{"formula": "Ga3PNSb", "sg": "Cm", "xc": "MACE-MPA-0 (machine-learned potential)", "Voigt–Reuss–Hill shear modulus [GPa]": 29.75, "VRH-averaged elastic modulus E [GPa]": 76.43}
{"formula": "AgZn", "sg": "Pm-3m", "case": "on the lattice of MnZn", "xc": "DFT (PBEsol)", "remark": "doubtful", "Voigt–Reuss–Hill shear modulus [GPa]": 57.50, "VRH-averaged elastic modulus E [GPa]": 161.2, "Poisson's ratio from the Hill-averaged bulk and shear moduli": 0.401}
{"formula": "NaTe2O6", "sg": "Fd-3m", "xc": "MACE-MPA-0 (machine-learned potential)", "Voigt–Reuss–Hill shear modulus [GPa]": 49.85, "VRH-averaged elastic modulus E [GPa]": 124.6, "elastic stiffness c11 [GPa]": 138.1, "elastic stiffness c12 [GPa]": 55.14, "elastic stiffness c44 [GPa]": 56.36, "Poisson's ratio from the Hill-averaged bulk and shear moduli": 0.249}
{"formula": "Mg5Zn3S4Se4", "sg": "Cm", "xc": "PET-MAD-S 1.6 (machine-learned potential)", "Voigt–Reuss–Hill shear modulus [GPa]": 22.76, "VRH-averaged elastic modulus E [GPa]": 60.20, "Poisson's ratio from the Hill-averaged bulk and shear moduli": 0.322, "longitudinal acoustic velocity (polycrystalline average) [km/s]": 5.042, "aggregate shear-wave velocity V_S [km/s]": 2.582, "Debye temperature from elastic constants [K]": 302.1}
{"formula": "PbHfO3", "sg": "Pm-3m", "case": "cell parameters taken from PbTiO3", "xc": "PW91", "Voigt–Reuss–Hill shear modulus [GPa]": 123.7, "VRH-averaged elastic modulus E [GPa]": 326.5, "elastic stiffness c11 [GPa]": 592.0, "elastic stiffness c12 [GPa]": 158.3, "elastic stiffness c44 [GPa]": 83.33}
{"formula": "RbYOSe", "sg": "Pmm2", "case": "cell parameters taken from RbLaOSe", "xc": "MACE-MPA-0 (machine-learned potential)", "Voigt–Reuss–Hill shear modulus [GPa]": 14.10, "VRH-averaged elastic modulus E [GPa]": 35.61, "Poisson's ratio from the Hill-averaged bulk and shear moduli": 0.263, "longitudinal acoustic velocity (polycrystalline average) [km/s]": 3.598, "aggregate shear-wave velocity V_S [km/s]": 2.041, "Debye temperature from elastic constants [K]": 210.6}
{"formula": "Fe2CoPd3Ni2", "sg": "Pmmm", "xc": "MACE-MPA-0 (machine-learned potential)", "Voigt–Reuss–Hill shear modulus [GPa]": 82.03, "VRH-averaged elastic modulus E [GPa]": 213.0}
{"formula": "Ga2Al5P2As5", "sg": "R3m", "xc": "PET-MAD-S 1.6 (machine-learned potential)", "Voigt–Reuss–Hill shear modulus [GPa]": 41.98, "VRH-averaged elastic modulus E [GPa]": 105.1, "Poisson's ratio from the Hill-averaged bulk and shear moduli": 0.251, "theoretical Vickers hardness (H_v, empirical model) [GPa]": 6.339, "longitudinal acoustic velocity (polycrystalline average) [km/s]": 5.765, "aggregate shear-wave velocity V_S [km/s]": 3.323}
{"formula": "SnPtS2Se2", "sg": "Imm2", "xc": "DFT (PBE)", "Voigt–Reuss–Hill shear modulus [GPa]": 24.05, "VRH-averaged elastic modulus E [GPa]": 59.62, "Poisson's ratio from the Hill-averaged bulk and shear moduli": 0.239, "longitudinal acoustic velocity (polycrystalline average) [km/s]": 3.420, "aggregate shear-wave velocity V_S [km/s]": 2.002}
{"formula": "Mg4HfN4", "sg": "P-43m", "xc": "PET-MAD-S 1.6 (machine-learned potential)", "Voigt–Reuss–Hill shear modulus [GPa]": 83.37, "VRH-averaged elastic modulus E [GPa]": 206.6, "elastic stiffness c11 [GPa]": 244.8, "elastic stiffness c12 [GPa]": 75.64, "elastic stiffness c44 [GPa]": 82.58, "Poisson's ratio from the Hill-averaged bulk and shear moduli": 0.239}
{"formula": "GeZrO4", "sg": "Cmmm", "xc": "SevenNet-l3i5 (machine-learned potential)", "Voigt–Reuss–Hill shear modulus [GPa]": 98.54, "VRH-averaged elastic modulus E [GPa]": 254.6, "Poisson's ratio from the Hill-averaged bulk and shear moduli": 0.292, "longitudinal acoustic velocity (polycrystalline average) [km/s]": 7.831, "aggregate shear-wave velocity V_S [km/s]": 4.247, "Debye temperature from elastic constants [K]": 624.3}
{"formula": "GeS", "sg": "R3m", "xc": "MACE-MPA-0 (machine-learned potential)", "Voigt–Reuss–Hill shear modulus [GPa]": 20.29, "VRH-averaged elastic modulus E [GPa]": 53.01, "elastic stiffness c11 [GPa]": 90.14, "elastic stiffness c12 [GPa]": 32.66, "elastic stiffness c13 [GPa]": 37.61, "elastic stiffness c33 [GPa]": 43.57}
{"formula": "MgZn4CdSe6", "sg": "C2", "xc": "MACE-MPA-0 (machine-learned potential)", "Voigt–Reuss–Hill shear modulus [GPa]": 21.04, "VRH-averaged elastic modulus E [GPa]": 55.42}
{"formula": "cubic Mg2Sn", "xc": "DFT (r2SCAN)", "Voigt–Reuss–Hill shear modulus [GPa]": 36.38, "VRH-averaged elastic modulus E [GPa]": 86.64, "elastic stiffness c11 [GPa]": 88.59, "elastic stiffness c12 [GPa]": 25.73, "elastic stiffness c44 [GPa]": 40.11, "measured": "shear modulus 34.2 GPa (single crystal, isotropic average of measured single-crystal elastic constants), C11 82.4 GPa, C12 20.8 GPa (sound velocities), C44 36.6 GPa (300 K)"}
{"formula": "rock-salt PbS", "xc": "DFT (PBE)", "Voigt–Reuss–Hill shear modulus [GPa]": 30.32, "VRH-averaged elastic modulus E [GPa]": 76.39, "elastic stiffness c11 [GPa]": 125.5, "elastic stiffness c12 [GPa]": 16.78, "elastic stiffness c44 [GPa]": 20.07, "measured": "shear modulus 32.6 GPa (galena), Young's modulus 84 GPa (cubic, polycrystal, 293 K), C11 127 GPa (galena, single crystal, 298 K), C12 28.9 GPa (galena, 298 K), C44 25 GPa (single crystal)"}
{"formula": "half-Heusler YNiBi", "sg": "F-43m", "xc": "MACE-MPA-0 (machine-learned potential)", "Voigt–Reuss–Hill shear modulus [GPa]": 51.53, "VRH-averaged elastic modulus E [GPa]": 131.4, "elastic stiffness c11 [GPa]": 175.7, "elastic stiffness c12 [GPa]": 58.47, "elastic stiffness c44 [GPa]": 47.27, "Poisson's ratio from the Hill-averaged bulk and shear moduli": 0.275}